RbBF4 in I41/amd was studied in r²SCAN, where its mean atomic volume equals 14.8 Å³ per atom. In the lab, RbBF4 (Pnma) shows a volume of 15.61 Å³/atom (diffraction). Within r²SCAN, CeIr₆B₅ in P6̄, No. 174 is found to have a formation energy from the elements of -0.26 eV atom⁻¹.